Crystal	Symmetry	Case	Method	Volume [Å³ per atom]	experiment
ScBi3Sb2Te9	P3m1	+1% uniaxial strain along [11-20]	rev-vdW-DF2	33.4	-
MnNi2Al	P4/mmm	-	DFT (LDA)	11.2	-
CCl₃F₃Ge	C2/m, #12	uniaxial strain ε = +2% along [100]	SevenNet-l3i5+D3(BJ) (machine-learned potential)	22.3	-
InAl₃AsSb₃	R3m, #160	-	SevenNet-l3i5 (machine-learned potential)	30.2	-
BaAu	Pnma, #62	-	DFT (LDA)	30.7	volume = 32.83 Å³/atom (diffraction)
Nb₅Cr	Cmmm, #65	-1% (001) biaxial strain	DFT-PBEsol	16.3	-
HfPd₈	I4/mmm, #139	uniaxial strain ε = +1% along [001]	DFT-HSE06	15.4	-
Ti₃NbAlCo	Amm2, #38	-	PET-OMat-S (machine-learned potential)	15.7	-